First-principles data

| Crystal | Symmetry | System | Functional | Result | measured |
|---|---|---|---|---|---|
| CoPtCu | P3m1 | - | SCAN | density of electronic states g(E) within roughly 0.2 eV on either side of the Fermi level 0.767 states/eV per atom; spin polarization around the Fermi energy -60.81 %; largest local spin magnetic moment μ_spin 2.043 Bohr magnetons | - |
| In2O | Pn-3m | - | PBE+D3(BJ) | density of electronic states g(E) within roughly 0.2 eV on either side of the Fermi level 0.514 states/eV per atom | - |
| Pb₂Pd | I4/mcm, #140 | at p = 0.5 GPa | PBE | density of electronic states g(E) within roughly 0.2 eV on either side of the Fermi level 0.486 states/eV per atom | - |
| B2 RhY | Pm3̄m, #221 | -2.25% strain along [001], no Poisson relaxation | r²SCAN | density of electronic states g(E) within roughly 0.2 eV on either side of the Fermi level 0.461 states/eV per atom | - |
| Au₂CuMn₃Sn₂ | Amm2, #38 | [100] axis strained uniaxially by +1% | PBE | density of electronic states g(E) within roughly 0.2 eV on either side of the Fermi level 0.768 states/eV per atom; spin polarization around the Fermi energy -42.57 %; largest local spin magnetic moment μ_spin 3.407 Bohr magnetons; strain energy per atom 0.388 meV atom⁻¹; uniaxial tensile stress (negative in compression) 0.679 GPa | - |
| delta′-NNb | P6₃/mmc, #194 | - | LDA | density of electronic states g(E) within roughly 0.2 eV on either side of the Fermi level 0.203 states/eV per atom; average Fermi velocity 4.751 10⁵ m/s | - |
| NiPt | R3̄m, #166 | +2.4% strain along [0001], no Poisson relaxation | LDA | density of electronic states g(E) within roughly 0.2 eV on either side of the Fermi level 1.641 states/eV per atom; average Fermi velocity 3.179 10⁵ m/s; spin polarization around the Fermi energy -61.47 %; largest local spin magnetic moment μ_spin 0.740 Bohr magnetons | unstrained Ni0.5Pt0.5 (alloy, Fm-3m): ordered moment = 0.28 μB (for Ni, magnetic diffuse neutron scattering) |
| Cu₃NiPt | R3m, #160 | biaxially strained by +3% in the (0001) plane | r²SCAN | density of electronic states g(E) within roughly 0.2 eV on either side of the Fermi level 0.618 states/eV per atom; spin polarization around the Fermi energy -46.01 %; largest local spin magnetic moment μ_spin 0.831 Bohr magnetons | - |